trigonal gallium aluminum antimonide (GaAl2Sb3) (P3m1, #156), -2.4% uniaxial strain along [0001] by GW (G0W0 from PBE) -> calculated E_gap 0.58 eV
orthorhombic La2Ti2O7 (Cmc21, #36), +2.4% shear strain between [010] and [100] by PBEsol -> calculated E_gap 2.81 eV; vs experiment: unstrained La2Ti2O7 (monoclinic perovskite, P21): band gap = 3.8 eV
tetragonal gallium aluminum arsenide (Ga2AlAs3) (I-4m2, #119), +3% biaxial strain in the (001) plane by PBEsol -> calculated E_gap 0.18 eV
Pb3SSe2 (Immm) by LAK -> calculated E_gap 1.18 eV
trigonal Al4TeSe2S (P3m1, #156) by rSCAN -> calculated E_gap 0.96 eV
rhombohedral scandium oxide (Sc2O3) (R-3c, #167) by HSE06 -> calculated E_gap 6.00 eV; vs experiment: Sc2O3 (Ia-3): band gap = 6.0 eV (approximate)
hexagonal CdGeN2 (P-6m2, #187) by r2SCAN+rVV10 -> calculated E_gap 0.00 eV
monoclinic lanthanum lithium indium oxide (LaLi2InO4) (C2/m, #12), at 10 GPa by PBE0@PBE -> calculated E_gap 4.75 eV
orthorhombic yttrium oxide (Y2O3) (Pbcn, #60) by HSE06+D3(BJ)-ATM -> calculated E_gap 6.00 eV; vs experiment: Y2O3 (cubic, Ia-3): band gap = 5.6 eV
tetragonal strontium zirconium titanium oxide (Sr2ZrTiO6) (P4/mmm, #123) by HSE06 -> calculated E_gap 3.26 eV
trigonal lanthanum lutetium yttrium oxide (LaLuY2O6) (P3m1, #156), -2.25% biaxial strain in the (0001) plane by HSE06@PBE -> calculated E_gap 5.87 eV
α-Al2O3 (R-3c) by r²SCAN -> calculated E_gap 7.06 eV; vs experiment: band gap = 8.8 eV (α, direct)
tetragonal MgSO4 (I-4, #82) by HSE06@PBE -> calculated E_gap 7.45 eV
rutile TiO2 (P42/mnm) by r2SCAN+rVV10 -> calculated E_gap 2.20 eV; vs experiment: band gap = 3.0 eV (rutile, direct)
trigonal yttrium gallium nitride (YGaN2) (P3m1, #156) by HSEsol -> calculated E_gap 2.25 eV
Mg2In2O5 (C2/m) by PBE -> calculated E_gap 1.75 eV
rock salt BaO by GW (G0W0 from PBE) -> calculated E_gap 3.11 eV; vs experiment: band gap = 4.2 eV (single crystal)
aktashite (Cu6Hg3As4S12), +1.5% uniaxial strain along [0001] by LDA (VWN) (remark: doubtful: the gap is so narrow that the bands may be crossed or inverted) -> calculated E_gap 0.12 eV
orthorhombic yttrium aluminum nitride (YAl2N3) (Immm, #71) by HSE06 -> calculated E_gap 2.50 eV
hexagonal gallium indium nitride (Ga2InN3) (P63mc, #186) by PBE -> calculated E_gap 0.47 eV
InTe, sheet by PBE0@PBE -> calculated E_gap 2.46 eV
rhombohedral RbBe2BO3F2 (R32, #155) by PBEsol -> calculated E_gap 6.06 eV; vs experiment: optical gap = 8.18 eV (UV absorption edge)
hexagonal NiAuCu2In2 intermetallic (P-6m2, #187) by PBE -> calculated E_gap 0.00 eV
trigonal Zn8S4Te3Se (P3m1, #156) by PBE -> calculated E_gap 0.46 eV